First-principles data

compound, space group, functional, result, expt.
ErCu4Ag, F-43m, DFT (r2SCAN), position of the reflectivity dip 740 nm; R at the reflectance dip 47 %, -
TaMn2Al5, No. 139, DFT (r2SCAN), magnitude of CQ(Mn) 34.7 MHz; Mn NQR frequency ν_NQR (highest line) 10.4 MHz, -
Cr2ReO6, No. 136, r2SCAN+U, Cr local moment 2.44 Bohr magnetons; Re local moment 0.57 Bohr magnetons, "ordered moment = 1.63 μB (for Cr, 2 K, neutron powder diffraction), ordered moment = 0.26 μB (for Re, 2 K, neutron powder diffraction)"
D022-scandium trialuminide, -, DFT (r2SCAN), volume-specific absorption cross-section σ_abs/V of a small sphere in H₂O (400–700 nm) 10 μm²/μm³; volume-specific absorption cross-section σ_abs/V of a small sphere in H₂O (700–1350 nm) 7.0 μm²/μm³, -